Q: What does HSE06 give for Al3B2P3As2 (R3m) (+1.5% biaxial strain in the (0001) plane, other dimensions held)?
A: The calculated minimum direct band gap is 1.281 eV, the energy relative to the unstrained structure is 5.570 meV/atom and the avg. in-plane stress (+ = tension) is 3.259 GPa.

Q: What does PBEsol give for KAl2NbO6 (R3)?
A: The elastic modulus C33 is 255.8 GPa, the elastic modulus C44 is 56.07 GPa, the ν (Hill average) is 0.285, the longitudinal wave velocity of the polycrystalline aggregate is 7.579 km s⁻¹, the transverse sound velocity v_t of the polycrystalline aggregate is 4.155 km s⁻¹ and the Debye temperature (elastic) is 629.5 K.

Task: estimate the PBEsol result for Mo3Co (Cmmm).
Answer: ν (Hill average) 0.339, longitudinal wave velocity of the polycrystalline aggregate 6.316 km s⁻¹, transverse sound velocity v_t of the polycrystalline aggregate 3.119 km s⁻¹ and Debye temperature (elastic) 432.7 K

Q: What does PBEsol+D3 give for CuPt-ordered Ga2PAs (biaxially strained by +1% in the (0001) plane, cell otherwise fixed)?
A: The calculated minimum direct band gap is 0.856 eV.
When GaP0.5As0.5 (alloy, F-43m) is measured, the smallest direct gap is 2.04 eV (polycrystal, 1e+17 carriers per cm³, 300 K, electroreflectance).

Q: What does LDA give for CdI2-type HfS2 (at a pressure of 4 GPa)?
A: The V/N is 19 Å^3/atom.

Q: What does LDA give for Cd2HgS2Te (Imm2) (remark: doubtful: it includes the strain energy of another functional's geometry)?
A: The E_f is -0.4 eV atom⁻¹.

Q: What does HSE06 give for Hf2TaSn (Cmcm)?
A: The E_f is -0.2 eV atom⁻¹.

Task: estimate the SCAN+rVV10 result for L12 Pt3In (Pm-3m) (+1.5% uniaxial strain along [111]).
Answer: near-Fermi-level density of states (DOS, window half-width ≈ 0.2 eV) 0.658 states/eV per atom, Fermi-surface average of v_F 4.164 10⁵ m/s, energy relative to the unstrained structure 2.503 meV/atom and uniaxial stress (+ tensile, − compressive) 3.583 GPa

Task: estimate the PBEsol result for Mo3PtGeSi3 (P4mm).
Answer: V/N 14 Å^3/atom

Q: What does HSE06 give for MnBeZn2O4 (I-42m) (remark: without LO-TO splitting)?
A: The maximum zone-center phonon frequency (no LO-TO splitting) is 658 cm^-1.

Task: estimate the RPA@r2SCAN result for fluorite-type MgH2.
Answer: E_f -0.2 eV atom⁻¹
As measured, MgH2 (rutile type, P42/mnm) has a formation enthalpy of -74.5 kJ/mol (298 K).

Q: What does HSE06 give for Hf4C2SiSn (P-6m2)?
A: The calculated band gap is 0.0 eV.

Task: estimate the PET-MAD-S 1.6 (machine-learned potential) result for Li5HF4 (R-3m) ((0001) plane strained biaxially by +3%).
Answer: energy relative to the unstrained structure 6.724 meV/atom and avg. in-plane stress (+ = tension) 4.255 GPa

Q: What does SOGGA give for La2O2ClBr (P4mm)?
A: The V/N is 20 Å^3/atom.

Task: estimate the rev-vdW-DF2 result for LiGaSeS (I2_12_12_1).
Answer: V/N 22 Å^3/atom

Q: What does MACE-MPA-0 (machine-learned potential) give for Li4OBrI (I4mm)?
A: The frequency of the lowest Γ-point optical mode (negative values denote imaginary frequencies) is 60.48 cm^-1.

Q: What does PBEsol+D3(BJ) give for Al8Ge (I4/mmm)?
A: The calculated band gap is 0.0 eV.

Task: estimate the PBEsol result for Sr2IrRuFe2Ge4 (C222).
Answer: lattice constant a 5.811 angstrom, cell length b 10.65 angstrom, lattice constant c 5.810 angstrom, density ρ 8.040 g cm⁻³ and average nearest-neighbor distance ⟨d_NN⟩ 2.560 angstrom

Task: estimate the LDA result for ZrO2 (P42/nmc).
Answer: V/N 11 Å^3/atom
In the lab, ZrO2 (P42/nmc) shows a volume of 11.16 Å³/atom (diffraction).

Q: What does r2SCAN give for CdSiO3 (R-3)?
A: The V/N is 10 Å^3/atom.
Experiment gives CdSiO3 (P21/c) a volume of 12.62 Å³/atom (293 K, diffraction).

Q: What does r2SCAN+rVV10 give for MgCu2VTe4 (I-42m) (in the MgCu2SnTe4 lattice)?
A: The calculated band gap is 0.0 eV.

Task: estimate the PBEsol result for Ta6AlGe (Pm-3).
Answer: near-Fermi-level density of states (DOS, window half-width ≈ 0.2 eV) 1.268 states/eV per atom

Q: What does HSEsol give for Al3NiPt4 (I4/mmm) (remark: doubtful: the cell and its end members may not have kept one structure)?
A: The ΔH_mix relative to NiPt (P4/mmm) and AlPt (P4/mmm) is -86.61 meV/atom.

Task: estimate the HSE06 result for Ba2Ag5BiSe6 (C2/m).
Answer: calculated band gap 1.7 eV